DFT (r2SCAN) gives Hg1 Pb2 Sn2 Te5 in Cm a minimum optical phonon frequency ω_min at the Γ point (imaginary modes negative) of 13.36 cm^-1. DFT-PBEsol predicts that Be1 Mg1 O2 in Pmc2₁ has an average volume per atom of 9.2 Å³/atom. DFT (r2SCAN) gives low-pressure Mg₃BN₃ a lattice parameter a of 3.535 Å, a lattice parameter c of 16.00 Å, a D_calc of 2.411 g/cm^3, a ⟨dNN⟩ of 1.739 Å and a minimum pair distance r_min around Mg sites of 2.038 Å. Experimentally, it has a = 3.545, c = 16.035 Å (diffraction) and a density of 2.39 g/cm³ (hexagonal, Mg3BN3(I), low-pressure phase). hybrid DFT (HSE06) predicts that Al2 C1 S1 in P-4m2 (+6.75% shear strain between [001] and [110]) has a calculated minimum direct band gap of 2.166 eV. r2SCAN+rVV10 predicts that Mg3 Se1 Sn1 Te3 in Pmm2 has an average volume per atom of 34.2 Å³/atom. B3PW91 predicts that Ag1 Cu1 S4 Sn1 Zn1 in I-4 has an E_mix (ref. Cu₂ZnSnS₄ and Ag₂ZnSnS₄, both I-42m) of 6.550 meV atom⁻¹. PBEsol+DMFT predicts that N3 Nb1 Ru1 Zr1 in P6₃22 has a long-time d-shell moment in the paramagnet (maximum over sites) of 0.170 μ_B, a highest instantaneous on-site magnetic moment of the d electrons of 1.566 μ_B and a mass enhancement factor of 1.162. hybrid DFT (HSE06) predicts that NiCu5 in P-6m2 has a density of states N(E) averaged over approximately EF ± 0.2 eV of 0.300 states/eV per atom. r2SCAN+rVV10 predicts that O1 Ti4 in Pm-3m (on the lattice of Zr4O) has a density of states N(E) averaged over approximately EF ± 0.2 eV of 0.846 states/eV per atom. MACE-MPA-0 (machine-learned potential) predicts that B2 Co1 Fe1 in Imm2 has a formation enthalpy of -0.20 eV atom⁻¹. DFT (r2SCAN) predicts that Mg1 Ni1 Zn1 in Imma has an average volume per atom of 14.1 Å³/atom. DFT (r2SCAN) gives zircon-type ZrSiO₄ (-1% biaxial strain in the (110) plane) a lattice strain Δd/d0 of the (110) planes of 1.195 %.